According to DFT-PBEsol, Zr substituting for Sc in B2 ScAl (space group Pm-3m) (1 in 16) has an energy of substitution of 0.28 eV.
According to hybrid DFT (HSE06), BaCuF4 (space group Cmc21) has a maximum atom-resolved spin moment of 0.842 Bohr magnetons.
According to DFT-PBEsol, neutral lanthanum on the scandium site in orthorhombic LaScO3 (40-site supercell, all Δμ = 0 relative to the elemental phases) has a defect formation energy of 2.50 eV.
At the DFT-PBE level, C substituting for N in B2NAs (space group C2/m) (12.5% C) shows a cell length a of 12.46 Å, a lattice constant b of 2.713 Å, a unit cell dimension c of 5.405 Å, an average bond length at the dopant site (3 nearest neighbors) of 1.556 Å and a relative change in mean atomic volume of -1.162 %.
According to DFT (r2SCAN), ZnSiCS (space group R3m) has a DOS near E_F (about ±0.4 eV) of 0.163 states/eV per atom.
At the DFT-PBEsol level, substitutional iron on the nickel site in B31 NiSi (x_Fe = 25%) shows a DOS near E_F (about ±0.4 eV) of 0.322 states/eV per atom, a spin polarization near the Fermi level of 4.67 %, a total spin magnetic moment of the cell of 0.447 Bohr magnetons and a maximum atom-resolved spin moment of 0.528 Bohr magnetons.
At the SevenNet-0 (machine-learned potential) level, B2 MnPd(110) surface (space group Pm-3m) (film thickness 13.0 Å) (remark: not the ground state) shows a specific surface energy of 1.08 J/m2.
At the DFT-PBE level, ordered Sc0.5In0.5N(11-20) surface (space group R-3m) (film thickness 8.2 Å) shows a specific surface energy of 2.00 J/m2.
According to PBE+D2, substitutional tin on the indium site in InAl2P3 (space group Cm) (1-in-6 replacement) (remark: doubtful: it includes the strain energy of another functional's geometry) has an energy of substitution of 0.58 eV.
According to PET-OMat-S (machine-learned potential), In3W (space group Fm-3m) has a ΔE_f of 0.90 eV atom⁻¹.
According to DFT-PBEsol, the (100) surface of TiMoSi2 (space group Imm2) (9.2 Å film) has a DOS near E_F (about ±0.2 eV) of 0.547 states/eV per atom.
According to DFT (r2SCAN), D023 ZrAl3 (space group I4/mmm) has a cell volume per atom of 17.2 Å³ per atom. When ZrAl3 (I4/mmm) is measured, the volume is 17.26 Å³/atom (diffraction).
At the DFT (LDA) level, CsCl-type CoFe shows a net spin moment of 2.22 μ_B/atom. When CoFe (Pm-3m) is measured, the saturation moment per atom is 2.5 μB (0 K).
At the PBE+D3(BJ) level, a two-dimensional (2D) nanosheet of Janus SnSSe (thickness of 3 layers) (remark: doubtful) shows a CBM depth below vacuum of 5.02 eV.
According to PET-OMat-S (machine-learned potential), the (110) surface of rock-salt MnO (space group Fm-3m) (7.9 Å film) (remark: not the ground state) has a specific surface energy of 1.39 J/m2.
At the DFT-PBEsol level, the (001) surface of MoSi2-type AlAu2 (space group I4/mmm) (13.1 Å film) (remark: doubtful) shows a DOS near E_F (about ±0.2 eV) of 0.269 states/eV per atom.
At the DFT (LDA) level, BeGeAs2 (space group R3m) shows a lowest zone-center optical phonon frequency (negative if imaginary) of 71.68 cm⁻¹.
At the DFT (LDA) level, Co(110) surface (space group Fm-3m) (film thickness 7.5 Å) shows a workfunction of 4.73 eV. In the lab, Co (fcc, Fm-3m) shows a work function of 5 eV.
At the PET-MAD-S 1.6 (machine-learned potential) level, a neutral Cu vacancy (16-fold site) in ZrCu5 (space group F-43m) (24-atom cell, Zr-rich) shows a defect formation energy of 1.61 eV.
According to DFT-PBEsol, ordered In0.75Ga0.25Te (space group I-42m) has a cell length a of 8.292 Å, a unit cell dimension c of 6.879 Å, a crystal density of 6.492 g cm⁻³, an avg. NN distance r_NN of 2.879 Å and a mean bond length at the In site for 4-fold coordination of 3.229 Å.
According to optB88-vdW, Ga4B2Sb3P3 (space group P1) (remark: doubtful: so small a gap may close between the k-points) has a calculated band gap E_g of 0.06 eV.
According to DFT (LDA), a neutral Ge vacancy in Ca2Ge (space group Fm-3m) (48-atom cell) has a total spin magnetic moment of the cell of 0.002 Bohr magnetons and a maximum atom-resolved spin moment of 0.000 Bohr magnetons.
At the DFT-PBE level, Ru3HgB (space group Pm-3m) shows a crystal density of 12.00 g cm⁻³, an avg. NN distance r_NN of 2.244 Å and a mean bond length at the B site for 6-fold coordination of 2.073 Å.
According to hybrid DFT (HSE06), theta-Al2O3 has a calculated band gap E_g of 6.17 eV. When Al2O3 (C2/m) is measured, the band gap is 7.4 eV (θ).
At the DFT-PBEsol level, PtNi4Al5 (space group P4/mmm) shows a DOS near E_F (about ±0.2 eV) of 0.413 states/eV per atom, a shear modulus (VRH average) of 68.78 GPa, a Hill-averaged Young's modulus of 182.9 GPa, a c11 of 221.4 GPa, a c12 of 149.1 GPa and a c13 of 162.3 GPa. When PtNi4Al5 (alloy, Pm-3m) is measured, the Young's modulus is 184 GPa (scanning acoustic microscopy and depth-sensing indentation).
According to MACE-MPA-0+D3(BJ) (machine-learned potential), ordered Al0.125In0.625Ga0.25Te0.375Se0.625 (space group Pm) has a ΔE_f of -0.42 eV atom⁻¹.
According to DFT-PBEsol, neutral aluminum on the lithium site in LiAlO2 (space group P41212) (32-atom host supercell) has a mean outward NN displacement Δr around the defect of -0.086 Å and a displacement d_max of the most displaced host atom of 0.445 Å.
According to r2SCAN+SOC, TiMo(010) surface (space group Cmmm) (film thickness 9.3 Å) has a calculated band gap E_g of 0.00 eV.
According to DFT-PBEsol, ordered NiGe0.5Si0.5 (space group P21) has a cell volume per atom of 11.9 Å³ per atom.
According to DFT (r2SCAN), a neutral vanadium monovacancy (6-fold site) in Ta2VN3 (space group P3) (36-site supercell, all Δμ = 0 relative to the elemental phases) has a defect formation energy of 3.59 eV.
At the WC level, the (100) surface of Ge4Si (space group C2/m) (17.4 Å film, hydrogen-capped) shows a CBM depth below vacuum of 3.78 eV.
According to PBE+rVV10L, YNi2B2C(100) surface (space group I4/mmm) (film thickness 3.5 Å) (remark: doubtful: it includes the strain energy of another functional's geometry) has a specific surface energy of 2.32 J/m2.